DFT results

r2SCAN gives C₄H₇I₂NS₂ in Cc, monoclinic (+2.4% uniaxial strain along [010]) (remark: doubtful: two programs disagree under PBEsol) a c-axis length of 12.84 Å. Measurements on C4H7I2NS2 (Cc) find a = 16.121, b = 5.95, c = 13.105 Å (293 K, X-ray diffraction, on the paper's own axes).

r2SCAN gives kesterite-type ZnCu₂SiS₄ a calculated minimum direct band gap of 2.097 eV. Measurements on ZnCu2SiS4 (wurtz-stannite, Pmn21) find a smallest direct gap of 3.39 eV (single crystal, E perpendicular to c, extrapolated to 0 K, piezoreflectance).

MACE-MPA-0 (machine-learned potential) predicts that Pt₃Co₄Mn₃ in P3m1, trigonal has a C44 of 54.35 GPa, a Poisson's ratio from the Hill-averaged bulk and shear moduli of 0.289, a v_L (polycrystal) of 4.582 km/s, a shear sound speed (polycrystalline) of 2.496 km/s and an elastic-constant Debye temperature T_D of 352.9 K.

M06-2X predicts that Ag₃AsS₄ in Pmn2₁, orthorhombic has a calculated minimum direct band gap of 4.425 eV.

HSE06 gives HgCd3Zn4Te8 in R3m an a of 8.970 Å, a c-axis length of 22.10 Å, a volumetric mass density of 5.888 g/cc, an average nearest-neighbor distance ⟨d_NN⟩ of 2.707 Å, a minimum distance from Zn to its nearest neighbors of 2.655 Å and a longest Zn bond length in the first coordination shell of 2.717 Å.

HSE06 gives Ba₄SiGe₃ in Cm, monoclinic (+1.6% uniaxial strain along [010]) a cell volume per atom of 33.0 Å³ per atom.

PBE predicts that Mn₁₁W₆C₅ in C2/m, monoclinic has a formation energy of -0.07 eV/atom.

HSE06 predicts that wurtzstannite ZnCu₂GeS₄ has a formation energy of -0.57 eV/atom.

PET-MAD-S 1.6 (machine-learned potential) gives CdY in Pm-3m (on the lattice of ZnY) a G_H of 35.69 GPa, a modulus of elasticity (Hill average) of 94.48 GPa, a C11 of 109.4 GPa, a C12 of 79.23 GPa, a C44 of 62.70 GPa and a Poisson's ratio from the Hill-averaged bulk and shear moduli of 0.324.

HSE06 predicts that SrEu4Mg in P4/mmm has a bulk modulus of 13 GPa.

PBEsol+SOC gives β-USi₂ in P6/mmm, hexagonal (+3% biaxial strain in the (10-10) plane) a magnetic moment per atom of 0.37 μB/atom.

PET-MAD-S 1.6 (machine-learned potential) gives Mg2Au2Ga in Fdd2 a minimum optical phonon frequency ω_min at the Γ point (imaginary modes negative) of 37.49 cm⁻¹.

r2SCAN+D3(BJ) gives WHfS₃Se in R3m, rhombohedral a volumetric mass density of 7.270 g/cc, an average nearest-neighbor distance ⟨d_NN⟩ of 2.498 Å, an a of 3.377 Å, a c-axis length of 37.30 Å and an average nearest-neighbor distance at the 6-coordinate Hf site of 2.517 Å.

r2SCAN-L predicts that TaW₃S₆Te₂ in Imm2, orthorhombic (remark: doubtful: it includes the strain energy of another functional's geometry) has a formation energy of -0.75 eV/atom.

PBEsol predicts that Cd2SnO3 in P-3m1 has a cell volume per atom of 14.0 Å³ per atom.

PET-OMat-S (machine-learned potential) gives RhPd3 in Pmmm a cell volume per atom of 15.0 Å³ per atom.